Simulation summary

| compound | symmetry | system | experiment | method | V/N [Å³ per atom] |
|---|---|---|---|---|---|
| Pb₂ScPS₆ | Fm3̄m | - | - | MACE-MPA-0 (machine-learned potential) | 21.5 |
| TaWSe4 | P-6m2 | -2% uniaxial strain along [11-20] | - | PBE+D3(BJ) | 20.3 |
| TiWS₄ | Imma | at a pressure of 20 GPa | - | GFN1-xTB (tight binding) | 13.7 |
| Ga₃P₂As | Imm2 | - | - | PW91 | 22.2 |
| Al₂Sc₅LaO₁₂ | Cm | - | - | DFT-r2SCAN | 11.7 |
| Mg2Sn2STe3 | Pmmm | +1.5% biaxial strain in the (001) plane | - | DFT-PBEsol | 27.3 |
| Fe₃Pt | P4/mmm | - | Fe3Pt (Pm-3m): volume = 14.49 Å³/atom (diffraction) | MACE-MPA-0 (machine-learned potential) | 13.1 |
| ordered In₀.₅Al₁.₅O₃ | R3̄ | - | - | SevenNet-l3i5+D3(BJ) (machine-learned potential) | 9.6 |